First-principles data

Crystal	Space group	Case	Theory	Atomic volume [Å³/atom]	measured
RuRh3Ga4	P4/mmm, tetragonal	-	r2SCAN	13.5	-
KTlCd2F4Cl2	I4mm, tetragonal	pressurized to 1 GPa	LDA	19.0	-
Y2CoZnC	P4/mmm, tetragonal	-	PBEsol	17.4	-
ordered Rb0.5Na2.5P	P3m1, trigonal	-	LDA	25.1	-
MgPb2SSe2	P-3m1, trigonal	-	MS1	25.5	-
BaAl2Si2	P-3m1, trigonal	-	PBEsol	23.6	BaAl2Si2 (Pnma): volume 23.17 Å³/atom (90 K, diffraction)
Ta4Cr3	P6/mmm, hexagonal	-	SevenNet-l3i5 (machine-learned potential)	15.7	-
TiNiSi	F-43m	-	rSCAN	14.2	TiNiSi (Pnma): volume 13.19 Å³/atom (diffraction)
Ga2Al2N3As	Cm	-	HSE06	13.5	-
L12 Mn3Ge	Pm-3m	+1% biaxial strain in the (001) plane	mBEEF	12.2	-
LaW2Si2C	P4/mmm, tetragonal	-	OFR2	16.2	-
Ag2GaBSe4	I-4, tetragonal	-	PET-OMAD-S (machine-learned potential)	21.4	-